Computed values

vdW-DF-cx run on SnSSe (space group P63mc), (0001) biaxial strain ε∥ = +1.6%, ordered-cell indexing finished: theoretical largest energy gap near the Fermi level = 0.371 eV, theoretical HOMO-LUMO energy gap ΔEHL = 0.371 eV; vs expt.: SnSSe (alloy, P-3m1): band gap 1.59 eV (nanostructure, diffuse reflectance)